First-principles data

CaAuP (#194), silicon substitutional on phosphorus (SiP), 1 in every 8 substituted by r2SCAN => cell parameter a 4.242 angstrom, lattice constant c 8.076 angstrom, average nearest-neighbor distance at the 3-coordinate dopant site 2.409 angstrom, volume change per atom 0.617 %
Cd₂Hg₃Zn₂Te₇ (#8) by r2SCAN => cell parameter a 7.874 angstrom, lattice constant b 4.545 angstrom, lattice constant c 26.25 angstrom
Ba₄Pd₃ (#220) by r2SCAN => cell parameter a 9.807 angstrom
tantalum pentoxide (Ta₂O₅) (#65), gold substitutional on tantalum (AuTa), 1 in every 8 substituted by r2SCAN => cell parameter a 3.869 angstrom, lattice constant b 12.95 angstrom, lattice constant c 3.844 angstrom, average nearest-neighbor distance at the 6-coordinate dopant site 1.977 angstrom, volume change per atom -0.200 %
BaAuSb (#194) by r2SCAN => cell parameter a 4.800 angstrom, lattice constant c 9.420 angstrom [experiment: a = 4.75, c = 9.327 Å (synchrotron powder X-ray diffraction)]
α-Cu3V2O8 (P-1), B substituting for Cu (5-fold site), 1 in 6 by r2SCAN => cell parameter a 5.104 angstrom, lattice constant b 5.373 angstrom, lattice constant c 6.606 angstrom, average nearest-neighbor distance at the 5-coordinate dopant site 1.957 angstrom, volume change per atom 0.490 %
LiCaMgSiN₃ (#12), carbon substitutional on nitrogen (CN) (4-fold site), 1 in every 12 substituted by HSE06 => cell parameter a 5.555 angstrom, lattice constant b 9.907 angstrom, lattice constant c 6.032 angstrom, average nearest-neighbor distance at the doped site 1.811 angstrom, volume change per atom 1.958 %
InGa₃N₂Sb₂ (#8) by r2SCAN => cell parameter a 12.29 angstrom, lattice constant b 3.836 angstrom, lattice constant c 6.812 angstrom, mass density 6.244 g/cm3, avg. NN distance rNN 2.166 angstrom, lattice angle β of the conventional cell 99.44 °
FeIr4Al3 (P4/mmm) by r2SCAN => cell parameter a 4.246 angstrom, lattice constant c 5.977 angstrom
ZrNi₂Si₂ (#139), copper substitutional on nickel (CuNi), 1 in every 10 substituted by r2SCAN => cell parameter a 3.749 angstrom, lattice constant c 9.693 angstrom, average nearest-neighbor distance at the 4-coordinate dopant site 2.303 angstrom, volume change per atom 0.458 %
Ba3NiO4 (R-3c), Cs substituting for Ba, 1 in 12 by r2SCAN => cell parameter a 7.878 angstrom, lattice constant c 16.78 angstrom, average nearest-neighbor distance at the 7-coordinate dopant site 3.020 angstrom, volume change per atom 1.860 %
Ca₄Cu (#114) by PBEsol => cell parameter a 6.710 angstrom, lattice constant c 7.257 angstrom
SnSbAs₂ (#160), bismuth substitutional on tin (BiSn), 25% Bi doping by r²SCAN+rVV10 => cell parameter a 3.946 angstrom, lattice constant c 23.77 angstrom, average nearest-neighbor distance at the 3-coordinate dopant site 2.744 angstrom, volume change per atom 4.774 %
TaNbWCo₉ (#5), titanium substitutional on niobium (TiNb), 1 in every 4 substituted by r2SCAN => cell parameter a 5.062 angstrom, lattice constant b 15.20 angstrom, lattice constant c 3.581 angstrom, average nearest-neighbor distance at the 12-coordinate dopant site 2.529 angstrom, volume change per atom -0.418 %
ZrAuCu (#107) by r2SCAN => cell parameter a 3.437 angstrom, lattice constant c 8.675 angstrom, mass density 11.40 g/cm3, avg. NN distance rNN 2.775 angstrom, shortest nearest-neighbor distance 2.767 angstrom
weberite strontium pyroantimonate, nitrogen substitutional on oxygen (NO) (site 2 of 3), 1 in every 28 substituted by r2SCAN => cell parameter a 7.492 angstrom, lattice constant b 10.43 angstrom, lattice constant c 7.725 angstrom, average nearest-neighbor distance at the doped site 1.997 angstrom, volume change per atom 0.534 %
cubic magnesium germanide, niobium substitutional on magnesium (NbMg), 1 in every 32 substituted by r2SCAN => cell parameter a 6.361 angstrom, average nearest-neighbor distance at the 4-coordinate dopant site 2.702 angstrom, volume change per atom -0.300 %
Nb₆SnS₈ (#147), selenium substitutional on sulfur (SeS) (4-fold site), 1 in every 24 substituted by PBEsol => cell parameter a 9.500 angstrom, lattice constant c 3.359 angstrom, average nearest-neighbor distance at the 4-coordinate dopant site 2.613 angstrom, volume change per atom 0.490 %
K2Li2ZrTe4 (C2) by r2SCAN => cell parameter a 6.580 angstrom, lattice constant b 14.54 angstrom, lattice constant c 6.567 angstrom
CdGa₄Bi₄S (#8) by PBEsol => cell parameter a 7.677 angstrom, lattice constant b 4.432 angstrom, lattice constant c 18.02 angstrom
PdBiSe (P213) by r2SCAN => cell parameter a 6.497 angstrom, mass density 9.550 g/cm3, avg. NN distance rNN 2.681 angstrom, shortest nearest-neighbor distance 2.646 angstrom [experiment: a = 6.448 Å (padmaite), density = 9.86 g/cm³ (padmaite)]
Ti₄Co₇Ge₆ (#229), gallium substitutional on cobalt (GaCo) (6-fold site), 1 in every 14 substituted by r2SCAN => cell parameter a 7.662 angstrom, average nearest-neighbor distance at the 6-coordinate dopant site 2.507 angstrom, volume change per atom 2.844 %
ScInN2 (P3m1), Y substituting for Sc (site 2 of 2), 1 in 8 by r2SCAN => cell parameter a 3.579 angstrom, lattice constant c 10.90 angstrom, average nearest-neighbor distance at the 4-coordinate dopant site 2.224 angstrom, volume change per atom 1.698 %
Ti₂Nb₂GaC₃ (#194), manganese substitutional on titanium (MnTi), 25% Mn doping by r2SCAN => cell parameter a 3.106 angstrom, lattice constant c 23.30 angstrom, average nearest-neighbor distance at the 3-coordinate dopant site 1.989 angstrom, volume change per atom -2.130 %
In8P5Sb3 (P1), Se substituting for Sb (site 1 of 3), 1 in 6 by r2SCAN => cell parameter a 4.347 angstrom, lattice constant b 7.558 angstrom, lattice constant c 14.36 angstrom, average nearest-neighbor distance at the 4-coordinate dopant site 2.762 angstrom, volume change per atom -0.197 %
Hf₄NbC₅ (#87) by r2SCAN => cell parameter a 7.278 angstrom, lattice constant c 4.607 angstrom
Zr₃Ti₃Ge₂P (#189), niobium substitutional on titanium (NbTi), 1 in every 9 substituted by r2SCAN => cell parameter a 6.989 angstrom, lattice constant c 3.744 angstrom, average nearest-neighbor distance at the 12-coordinate dopant site 2.912 angstrom, volume change per atom 0.366 %
Pb₃ZnSTe₃ (#38) by HSE06 => cell parameter a 4.434 angstrom, lattice constant b 11.86 angstrom, lattice constant c 9.879 angstrom, mass density 7.044 g/cm3, avg. NN distance rNN 2.753 angstrom, shortest nearest-neighbor distance 2.690 angstrom
La₆NbO₁₂ (#148), calcium substitutional on lanthanum (CaLa), 1 in every 12 substituted by r2SCAN => cell parameter a 10.29 angstrom, lattice constant c 9.887 angstrom, average nearest-neighbor distance at the 7-coordinate dopant site 2.479 angstrom, volume change per atom -0.880 %
V₃Ga₂N (#213), boron substitutional on nitrogen (B_N), 1 in every 4 substituted by r2SCAN => cell parameter a 6.591 angstrom, average nearest-neighbor distance at the 6-coordinate dopant site 2.133 angstrom, volume change per atom 1.543 %
RhIn₅ (#51), silver substitutional on indium (AgIn) (site 1 of 4), 1 in every 20 substituted by r2SCAN => cell parameter a 9.055 angstrom, lattice constant b 4.063 angstrom, lattice constant c 7.304 angstrom, average nearest-neighbor distance at the 2-coordinate dopant site 2.806 angstrom, volume change per atom -1.271 %
perovskite lanthanum indate, calcium substitutional on lanthanum (CaLa), 1 in every 8 substituted by r2SCAN => cell parameter a 5.926 angstrom, lattice constant b 8.230 angstrom, lattice constant c 5.725 angstrom, average nearest-neighbor distance at the 8-coordinate dopant site 2.663 angstrom, volume change per atom -0.828 %